compound	symmetry	experiment	method	calculated lowest direct energy gap with spin–orbit effects [eV]
Tl2BaP4O12	I-4	-	r2SCAN	4.73
potassium sodium thallium oxide K2Na3TlO4	Pnnm, #58	-	r2SCAN	1.83
SrZnTeO5	C2/c, #15	-	r2SCAN	2.50
strontium yttrium neptunium oxide SrYNpO6	P-31c, #163	-	r2SCAN	1.23
cesium sodium hafnium selenide CsNaHfSe3	Cmcm, #63	-	r²SCAN+rVV10	1.97
strontium gallium iodide SrGa2I6	R3, #146	-	r²SCAN+rVV10	2.87
lead gallium hafnium chloride PbGa2HfCl8	P2/m, #10	-	r²SCAN+rVV10	2.45
In2Te2S	I41md, #109	-	r²SCAN+rVV10	1.39
thallium magnesium aluminum chloride TlMgAlCl6	P312, #149	-	r²SCAN+rVV10	4.32
PaGeO4F	C2/m, #12	-	r2SCAN	3.29
YbBr2	Pnnm	-	r²SCAN+rVV10	0.44
C14H12Br2HgN2O4	C2/c, #15	-	r²SCAN+rVV10	3.41
C4H3CuI2N2	P21/c, #14	-	r²SCAN+rVV10	1.07
Cs8As2Te	Immm, #71	-	r²SCAN+rVV10	0.81
magnesium hafnium nitride MgHfN2	I41/amd, #141	-	r2SCAN	1.13
TlBiGeS3	P21/m, #11	-	r²SCAN+rVV10	0.90
potassium mercury gold bromide KHg2AuBr8	P-1, #2	-	r²SCAN+rVV10	1.37
Cs2NbTeS2	C2/m, #12	-	r²SCAN+rVV10	1.29
KBaTaS4	P21/m	-	r²SCAN+rVV10	2.85
cesium tetraperoxotungstate (Cs2W(O2)4)	P21/c, #14	-	r2SCAN	2.91
Sr3CaPo4	Cmmm, #65	-	r²SCAN+rVV10	1.08
LiSr2TaN3F	Pbca, #61	-	r2SCAN	3.38
RbLaPtO3	C2/m	-	r2SCAN	1.58
sodium thallium aluminum bromide NaTl2AlBr6	P-3m1, #164	-	r²SCAN+rVV10	3.62
lithium thallium rhodium oxide Li3Tl2RhO6	C2/m, #12	-	r2SCAN	1.12
LaBi2O4Cl	P4/mmm, #123	LaBi2O4Cl (P21/c): band gap 2.79 eV (powder, optical absorption edge)	r2SCAN	1.94
KTlTe	Pnma	-	r²SCAN+rVV10	0.84
Pa2SI8	C2/m, #12	-	r²SCAN+rVV10	1.05
InWO4F	C2/m	-	r2SCAN	5.01
TlCuHfSeS2	Cmcm, #63	-	r2SCAN	0.83
RbKTl2Br4	P2/m	-	r²SCAN+rVV10	3.33
sodium gold sulfide NaAuS3	C2/c, #15	-	r2SCAN	2.06